{"formula": "NaMn2InTe4", "sg": "I-42m", "case": "+4.5% uniaxial strain along [110], other dimensions held", "xc": "r2SCAN", "net magnetic moment μ [Bohr magnetons per atom]": 0.00}
{"formula": "sarcopside-type Ni₃P₂O₈", "case": "+1% uniaxial strain along [010]", "xc": "LAK", "net magnetic moment μ [Bohr magnetons per atom]": 0.46}
{"formula": "Nb2VN3", "sg": "Immm", "xc": "rSCAN", "net magnetic moment μ [Bohr magnetons per atom]": 0.27}
{"formula": "FeCu₃", "sg": "Fm3̄m", "xc": "PBE", "net magnetic moment μ [Bohr magnetons per atom]": 0.73}
{"formula": "delafossite CrPdO₂", "case": "+3.6% shear strain between [0001] and [1-100]", "xc": "PBE", "remark": "not the ground state", "net magnetic moment μ [Bohr magnetons per atom]": 0.72}
{"formula": "VAgGe₂O₆", "sg": "C2/c", "xc": "PBE+U", "net magnetic moment μ [Bohr magnetons per atom]": 0.20}
{"formula": "VZrN₂", "sg": "P4/mmm", "xc": "r2SCAN", "remark": "doubtful", "net magnetic moment μ [Bohr magnetons per atom]": 0.50}
{"formula": "CoAl2B6", "sg": "R-3m", "xc": "r2SCAN", "remark": "not the ground state", "net magnetic moment μ [Bohr magnetons per atom]": 0.25}
{"formula": "PtFeMn", "sg": "Fmm2", "xc": "PBE", "net magnetic moment μ [Bohr magnetons per atom]": 0.00}
{"formula": "Co₄Ir₂TaW", "sg": "Amm2", "xc": "PW91", "remark": "doubtful", "net magnetic moment μ [Bohr magnetons per atom]": 0.07}
{"formula": "MnRbCsH₆", "sg": "F4̄3m", "xc": "HSE06", "net magnetic moment μ [Bohr magnetons per atom]": 0.33}
{"formula": "FeCo", "sg": "P-6m2", "case": "on the lattice of TiCo", "xc": "PBEsol", "remark": "doubtful", "net magnetic moment μ [Bohr magnetons per atom]": 2.24, "measured": "unstrained Fe0.5Co0.5 (Pm-3m): saturation moment per atom = 2.42 μB (magnetization)"}
{"formula": "GdB6", "sg": "Pm-3m", "xc": "PBEsol", "net magnetic moment μ [Bohr magnetons per atom]": 0.96}
{"formula": "NiMnCoFe", "sg": "Pmmm", "xc": "LDA (VWN)", "net magnetic moment μ [Bohr magnetons per atom]": 0.00, "measured": "NiMnCoFe (fcc, Fm-3m): saturation moment per atom = 0.19 μB (as-cast, not at 0 K)"}
{"formula": "Zn₅Ce", "sg": "P6/mmm", "case": "+2.4% biaxial strain in the (11-20) plane", "xc": "PBEsol", "net magnetic moment μ [Bohr magnetons per atom]": 0.10}
{"formula": "AlB2-type CrB₂", "xc": "AM05", "net magnetic moment μ [Bohr magnetons per atom]": 0.08}
{"formula": "WHfEuLiO₆", "sg": "F4̄3m", "xc": "PBEsol", "net magnetic moment μ [Bohr magnetons per atom]": 0.69}
{"formula": "TiGd₂N₃", "sg": "Immm", "case": "-1% biaxial strain in the (100) plane", "xc": "PBEsol", "net magnetic moment μ [Bohr magnetons per atom]": 2.30}
{"formula": "SnMn₂Cr", "sg": "Fm3̄m", "case": "on the lattice of WMn2Sn", "xc": "PBE", "remark": "doubtful: the cells may be in different spin or electronic states, so their differences needn't come from the stated change", "net magnetic moment μ [Bohr magnetons per atom]": 0.58}
{"formula": "antiperovskite ZnCo₃C", "xc": "LAK", "net magnetic moment μ [Bohr magnetons per atom]": 0.95}
{"formula": "Fe3Co4Pt", "sg": "Cmmm", "case": "-1.2% uniaxial strain along [001]", "xc": "PBEsol", "net magnetic moment μ [Bohr magnetons per atom]": 1.88}
{"formula": "Co₆FeMn", "sg": "P4/mmm", "case": "on the lattice of MnFePt6", "xc": "PBE", "net magnetic moment μ [Bohr magnetons per atom]": 2.18}
{"formula": "Fe₄HfY", "sg": "F4̄3m", "case": "spins ferromagnetic", "xc": "PBEsol", "net magnetic moment μ [Bohr magnetons per atom]": 1.00}
{"formula": "K6FeSi2O8", "sg": "P-1", "xc": "r2SCAN", "net magnetic moment μ [Bohr magnetons per atom]": 0.23}